Calculated properties

(100)-oriented tetragonal CuRhSnS4 surface [#91]
functional: r2SCAN
surface energy γ: 0.77 J/m²

Mg3Si2 [P4/mbm], interstitial N
functional: r2SCAN
volume change on inserting one N atom: 5.7 Å^3
ΔM_tot of the cell on adding one N atom: 0.00 μ_B

hexagonal WGe2 (tungsten digermanide) [#180]
functional: r2SCAN
bulk modulus: 189 GPa

NdMn2Ge2 [I4/mmm]
functional: r2SCAN
remark: 4f moments left out
maximum atomic magnetic moment μ_max: 3.64 μ_B
Js: 0.00 T
Fermi-level spin polarization magnitude: 0.00 %
E(lowest non-FM order) − E(FM): -76 meV per magnetic atom
experimental value: ordered moment = 2.7 μB (for Mn, 2 K, neutron diffraction), saturation moment per atom = 1.2 μB (ThCr2Si2 type, powder, 4.2 K, at 20 kOe, Faraday method)

orthorhombic Ru2Ge3, B_i center
functional: r2SCAN
volume change on inserting one B atom: 5.0 Å^3
ΔM_tot of the cell on adding one B atom: 0.00 μ_B

hexagonal ScPd6Si4 [#187], elements: metals
functional: LDA
formation energy E_f of the most favorable swap defect between two different elements: 2.38 eV

(110)-oriented monoclinic Na2Ga2S3 surface [#12]
functional: r2SCAN+rVV10
surface energy γ: 0.66 J/m²

(001)-oriented tetragonal ThTiO4 surface [#88]
functional: r2SCAN+rVV10
ionization energy: 7.06 eV

(011)-oriented orthorhombic Ca2CdAs2 surface [#36]
functional: r2SCAN
remark: may be polar
surface energy γ: 0.80 J/m²

monoclinic PbHo2Te4 [#10]
functional: r2SCAN
G: 23 GPa
Young's modulus: 58 GPa

M-YTaO4 [C2/c], (021) surface, against: SiC
functional: HSE06, as a correction to r2SCAN
HSE06 ionization potential: 7.89 eV
electron affinity χ calculated with HSE06: 2.18 eV

triclinic Cu2MoO4 [#2]
functional: HSE06
calculated E_gap: 1.40 eV

(10-2)-oriented monoclinic Sr2InRuO6 surface [#14]
functional: r2SCAN
surface energy γ: 1.53 J/m²

orthorhombic YSeF (yttrium selenide fluoride) [#63], (150) surface plane
functional: r2SCAN
surface energy γ: 0.53 J/m²

Hf2TcCo [Fm-3m]
functional: r2SCAN
volume per atom: 16.5 Å^3/atom

Gd3Bi2O8 [Cm]
functional: r2SCAN+rVV10
mass density: 8.43 g/cc
energy above the convex hull of competing phases: 97 meV atom⁻¹
energy of cohesion: 5.79 eV atom⁻¹